## SnSi$_5$C$_3$Ge$_3$ [P3m1], under uniaxial strain of +0.5% in the [0001] direction
WC results
density of states within about 0.4 eV of the Fermi level: 0.131 states/eV per atom

## La$_2$TiBiO$_6$ [P4/mmm]
DFT-r2SCAN results
remark: doubtful: it includes the strain energy of another functional's geometry
formation energy: -2.6 eV per atom

## BaInAs [P3m1]
RPBE results
hole mass (harmonic mean over directions): 0.253 m_e

## Ba2InNbO6 [Amm2]
DFT-PBE results
formation energy: -2.6 eV per atom

## AuAg$_3$In$_3$Ga [Amm2], biaxially strained by -2% in the (010) plane
DFT-PBE results
density of states within about 0.2 eV of the Fermi level: 0.337 states/eV per atom
energy relative to the unstrained cell: 3.558 meV/atom
mean in-plane stress, positive in tension: -1.058 GPa

## O6 Re1 Sr2 Ti1 [Fm-3m]
WC results
density of states within about 0.2 eV of the Fermi level: 0.412 states/eV per atom
largest spin moment on one atom: 0.000 μB

## HfZr2O6 [C2], -2% uniaxial strain along [001]
PW91 results
mean electron effective mass: 0.65 electron masses

## Mg2LiGe [F-43m]
DFT-PBE results
volume: 19 Å³ per atom

## marcasite FeS2 [Pnnm], +1% biaxial strain in the (001) plane
DFT-PBEsol results
calculated band gap: 0.9 eV

## NaY$_3$S$_3$TeSe [P$\bar{6}$]
DFT-PBEsol results
lattice constant a: 9.540 Å
lattice constant c: 4.267 Å
density: 2.925 g/cm³
mean distance to the nearest neighbour: 2.618 Å

## Zr$_3$TiO$_8$ [P$\bar{4}$m2], 2.5 GPa
revPBE results
calculated band gap: 2.3 eV

## W$_2$SSe$_3$ [P3m1], under uniaxial strain of -1.5% in the [1$\bar{1}$00] direction
PBE+D3(BJ) results
hole mass (harmonic mean over directions): 0.817 m_e
energy relative to the unstrained cell: 2.923 meV/atom
uniaxial stress, positive in tension: -3.211 GPa

## Cu2AlSn [P-6m2], on the lattice of Au2AlSn
DFT-PBEsol results
remark: doubtful
density of states within about 0.2 eV of the Fermi level: 0.344 states/eV per atom

## GaAlAs2 [P3m1], at 1 GPa
PBE+D4 results
calculated smallest direct gap: 0.820 eV

## ScSbNi$_2$O$_6$ [R3]
PBE+U results
formation energy: -2.2 eV per atom

## PbSnC2 [P-4m2]
DFT-PBEsol results
formation energy: 1.1 eV per atom

## rock-salt LaS [Fm-3m], at 1.5 GPa
PET-OMAD-S (machine-learned potential) results
volume: 24 Å³ per atom
experiment: LaS (Fm-3m) at ambient pressure: volume 24.24 Å³/atom (diffraction)

## YGa$_2$InN$_4$ [I$\bar{4}$m2]
HSE03 results
calculated band gap: 1.1 eV

## TaNb$_2$MoCo$_8$ [P3m1]
SevenNet-0 (machine-learned potential) results
shear modulus (Hill average): 50.56 GPa
Young's modulus (Hill average): 141.0 GPa
elastic constant C11: 304.2 GPa
elastic constant C12: 186.4 GPa
elastic constant C13: 178.8 GPa
elastic constant C33: 307.6 GPa

## In$_2$Al$_2$As$_3$P [Amm2]
DFT-r2SCAN results
energy relative to the Fmm2 order: 2.701 meV/atom

## gallium monoselenide (GaSe), sheet, +1% equibiaxial in-plane strain
DFT-PBEsol results
energy relative to the unstrained cell: 1.379 meV/atom
mean in-plane stress, positive in tension: 0.844 N/m

## germanium(II) sulfide (GeS), sheet, ε$_{yy}$ = +1.6%, other strain components zero, y in-plane and ⊥ shortest lattice vector
DFT-PBEsol results
ionization potential: 4.7 eV

## VZr [Pm-3m], +2.4% uniaxial strain along [001]
PBE+rVV10L results
volume: 19 Å³ per atom

## calcium titanium trioxide (CaTiO$_3$) [Imma], in the SrTiO$_3$ lattice
DFT-PBE results
remark: doubtful
hole mass (harmonic mean over directions): 1.998 m_e